Simulation summary

With PET-OMat-S (machine-learned potential), we obtain for hcp Tm [P63/mmc] a volume of 30.4 Å³ per atom. When it is measured, the volume is 30.10 Å³/atom (diffraction).
Calculations on ScGe2SbTe5 [P3m1] with SevenNet-l3i5 (machine-learned potential) (remark: doubtful: it includes the strain energy of another functional's geometry) yield an energy of formation of -0.40 eV per atom.
With DFT-PBEsol, we obtain for RuRh [C2] (P = 4 GPa) a density of states within about 0.2 eV of the Fermi level of 0.926 states/eV per atom.
Calculations on HfMoCN [P3m1] with DFT-PBEsol yield a volume of 10.9 Å³ per atom.
With DFT-PBEsol, we obtain for Sc2Ni2SnS [R3m] a volume of 16.8 Å³ per atom.
With MACE-MPA-0 (machine-learned potential), we obtain for Sr2CdGeO5 [Pmm2] a volume of 16.0 Å³ per atom.
Calculations on WVS4 [P-6m2] with HSEsol yield a largest spin moment on one atom of 0.964 μB.
Calculations on In3GaAl2Sb6 [Cm] (uniaxial strain ∥ [100]: -2.4%) with SevenNet-l3i5+D3(BJ) (machine-learned potential) yield an energy relative to the unstrained cell of 2.585 meV/atom and a uniaxial stress, positive in tension of -1.077 GPa.
Calculations on LaPrCF [R3m] with DFT-PBEsol yield a net moment of 0.50 μB per atom.
Calculations on ReFePdNi5 [P4/mmm] with MACE-MPA-0 (machine-learned potential) yield a volume of 12.2 Å³ per atom.
Calculations on ScBi2MnO6 [R3] with DFT-PBE yield a net moment of 0.40 μB per atom.
With PET-MAD-S 1.6 (machine-learned potential), we obtain for Cu4SbAs [P4mm] (+0.75% biaxial strain in the (001) plane) an energy relative to the unstrained cell of 0.740 meV/atom and a mean in-plane stress, positive in tension of 0.986 GPa.